When Sn5Si2C [P3m1] (at 8 GPa) is calculated with TM, the D(E) averaged from about 0.2 eV below to about 0.2 eV above EF is 0.293 states/eV per atom.
We ran r²SCAN on NbNiSi [P4/nmm] and found that its lattice parameter along the a axis is 3.550 Å, its unit-cell parameter c is 6.415 Å, its density is 7.380 g cm⁻³, its mean NN distance is 2.414 Å and its average bond length from Si to its 4 closest atoms is 2.297 Å.
We ran HISS on WTlOI₂Br₂ [C2/m] and found that its calculated band gap is 0.0 eV.
When orthorhombic SiS₂ [Ibam] is calculated with LDA (remark: doubtful: it relaxed to a cell whose proportions differ from the given one's by over 8%), the atomic volume is 23 Å³/atom. Measurements on it find a volume of 24.65 Å³/atom (diffraction).
We ran MACE-MPA-0 (machine-learned potential) on SrCaYAgSe₄ [P2/m] (-0.8% isotropic strain within the (001) plane) and found that its atomic volume is 27 Å³/atom.
When RbInO2 [R-3m] is calculated with r2SCAN+D4, the CBM effective mass is 0.30 mₑ.
When alpha-MoB2 [P6/mmm] is calculated with OFR2, the atomic volume is 9 Å³/atom. Measurements on it find a volume of 8.14 Å³/atom (diffraction).
We ran r²SCAN on Mg5SSe4 [Immm] (+3.6% uniaxial strain along [010]) and found that its strain energy Es is 7.687 meV/atom and its σ_uniaxial (tensile > 0) is 3.286 GPa.
We ran r2SCAN+D3(BJ) on TiSnSe₄ [C2/m] (+2.4% equibiaxial strain in (100), other strain components zero) and found that its minimum optical phonon frequency ω_min at the Γ point (imaginary modes negative) is -82.56 1/cm.
We ran rVV10 on ZrTiSe₂Te₂ [P3m1] (+0.5% strain applied along the [112̄0] axis) (remark: without LO-TO splitting) and found that its highest optical phonon frequency at Γ is 260 1/cm.
We ran SevenNet-0 (machine-learned potential) on In₅Ga₂P₅As₂ [R3m] (at 3 GPa) (remark: without LO-TO splitting) and found that its highest optical phonon frequency at Γ is 364 1/cm.
We ran LDA on Y₄Ti₄Ga₃Ge [I4mm] and found that its calculated band gap is 0.0 eV.
When LaAu [Cmcm] (lattice fixed to that of LaNi) is calculated with r²SCAN, the D(E) averaged from about 0.2 eV below to about 0.2 eV above EF is 0.626 states/eV per atom, the average electron speed at the Fermi level is 5.012 10⁵ m/s, the intraband plasma frequency ωp (isotropic average) is 4.746 eV and the ρ0λ averaged over transport directions is 13.96 10⁻¹⁶ Ω m².
When CdMn₂TiO₆ [R3] (lattice fixed to that of CdMn₂SnO₆) is calculated with r²SCAN (remark: without LO-TO splitting), the highest optical phonon frequency at Γ is 614 1/cm.
When Cr₂FePd₂ [Cmcm] is calculated with MACE-MPA-0 (machine-learned potential) (remark: doubtful: it relaxed to a cell whose proportions differ from the given one's by over 8%), the G_VRH is 46.96 GPa, the modulus of elasticity (Hill average) is 125.3 GPa, the maximum zone-centre phonon frequency ω_max of the modelled cell is 196.5 1/cm, the E_mix (ref. Cr₃Pd₂ and Fe₃Pd₂, both I4/mmm) is 34.52 meV/atom, the Hill-averaged Poisson ratio is 0.334 and the speed of sound (longitudinal, polycrystalline) is 4.532 km/s.
We ran r²SCAN on SnGe₄ [R3m] and found that its atomic volume is 25 Å³/atom.